Compound  Space group  System  measured  Method  Theoretical band-gap energy [eV]
monoclinic BaSbO₃  C2/m, No. 12  fixed BaBiO₃ cell  unstrained BaSbO3 (breathing-distorted cubic perovskite, Fm-3m): smallest direct gap = 2.54 eV (powder, 300 K, diffuse reflectance spectroscopy)  HSE  1.53
orthorhombic LiSnNO  Pmmn, No. 59  -  -  PBE0-1/3  3.76
C14H10Cl4FeO2S7  P-1  at 4 GPa  -  r2SCAN+D3(BJ)  0.43
monoclinic VReS₄  Cm, No. 8  at a pressure of 4 GPa  -  r2SCAN+D3(BJ)  0.00
monoclinic CdSnSTe  Cm, No. 8  at a pressure of 1.5 GPa  -  HSE  0.00
hexagonal PbS  P6₃mc, No. 186  ε_biax = +2% in the (0001) plane  unstrained PbS (phase not stated): band gap = 0.41 eV (direct, bulk)  GLLB-SC  0.97
tetragonal Mo₄IrCoSi₂  P-4m2, No. 115  -  -  HSE  0.00
CsScS2  P63/mmc  on the lattice of CsTmS2  -  HSE12s  2.82
TaAs  I41md  -1% uniaxial strain along [100]  -  HSE  0.00
GeSi5  P3m1  -1.2% uniaxial strain along [11-20]  -  GW (G0W0 from PBEsol)  0.66
rhombohedral Mg₄Au₃Ge  R-3m, No. 166  -  -  HSE  0.00
monoclinic C₂H₆Zn  P2₁/c, No. 14  -  -  optB88-vdW  4.22
TiVCSi  P-3m1  -  -  r²SCAN  0.00
hexagonal LiNbS₂  P-6m2, No. 187  -  -  HSE  0.87
trigonal Sr₃Ta₂TiO₉  P-3m1, No. 164  [11-20] axis strained uniaxially by -2.4%  -  LDA (VWN)  0.00
H-type La₂Si₂O₇  P-1, No. 2  [010] axis strained uniaxially by -0.8%  -  DD-RSH-CAM  8.63
tetragonal Sr₂CaPBi  P4/mmm, No. 123  at a pressure of 6 GPa  -  HSE  0.52
CaAsO3  R-3  -  -  HSE  2.23
orthorhombic ordered Sn₀.₅Si₀.₅O₂  Cmmm, No. 65  -  -  GGA-PBEsol  2.07
CsBaBi  P4/nmm  at 3 GPa  -  DD-RSH-CAM  1.51
PdCu2Al3  P4/mmm  +1.6% biaxial strain in the (001) plane  -  HSE12  0.00
monoclinic LiIn₂S₃I  Cm, No. 8  -  -  HSE12s  2.36
rhombohedral In₅NAs₂Sb₂  R3m, No. 160  -  -  HSE  0.00
orthorhombic Sr₂Cu₃O₅  Immm, No. 71  ε_biax = -1.5% in the (001) plane  -  r²SCAN  0.00